Calculated properties

PBEsol predicts that rhombohedral BFO [R3c, rhombohedral] (-2% axial strain in the [1-100] direction) has a lattice parameter a of 5.480 angstrom, a lattice constant c of 13.69 angstrom, a ρ of 8.615 g cm⁻³, an average nearest-neighbour interatomic distance of 2.003 angstrom, a shortest Bi nearest-neighbour distance of 2.290 angstrom and a longest Bi–X distance (X = first-shell neighbor) of 2.471 angstrom. In the lab, unstrained BiFeO3 (R3c) shows a density of 8.31 g/cm³ (polycrystal, pycnometer). In the lab, unstrained BiFeO3 (rhombohedrally distorted perovskite R3c) shows a = 5.58, c = 13.9 Å.
r2SCAN+rVV10 predicts that hexagonal CdSnS2 [P-6m2, hexagonal] has a ΔHf of -0.41 eV per atom.
RPBE predicts that monoclinic ordered Ge0.25Si0.75O2 [C2, monoclinic] (-0.5% axial strain in the [010] direction) has a calculated min. direct gap of 4.491 eV.
PET-OMat-S (machine-learned potential) predicts that monoclinic Pd3Ni3GeSi2 [Pm, monoclinic] has a ΔHf of -0.53 eV per atom.
rSCAN predicts that trigonal CrMoN2 [P3m1, trigonal] (remark: doubtful) has a calculated bandgap of 0.00 eV.
SevenNet-l3i5 (machine-learned potential) predicts that trigonal Al6As2PSb3 [P31m, trigonal] (remark: without LO-TO splitting) has an ω_max(Γ) of 364 1/cm.
revTPSS gives cubic Mn3GeC [Pm-3m, cubic] a net magnetization of 0.57 μB/atom.
rigid-ion Morse (force field) gives cubic BZO [Pm-3m, cubic] (under 1.5 GPa pressure) a mean atomic volume of 14.7 Å3/atom. In the lab, BaZrO3 (Pm-3m) at ambient pressure shows a volume of 14.73 Å³/atom (diffraction).
CHGNet 0.3.0 (machine-learned potential) gives hexagonal LiPt [P-6m2, hexagonal] a mean atomic volume of 14.1 Å3/atom. Experiment gives LiPt (P-6m2) a volume of 13.62 Å³/atom (diffraction).
PBE gives trigonal Nb3CS2 [P-3m1, trigonal] a DOS within ~0.4 eV of EF of 0.710 states/eV per atom.
HSEsol gives a sheet of BiSbSe3 (+2% biaxial strain in its plane) a calculated min. direct gap of 1.137 eV.
PBEsol gives NbZr3O8 [P-4m2] a ΔHf of -3.27 eV per atom.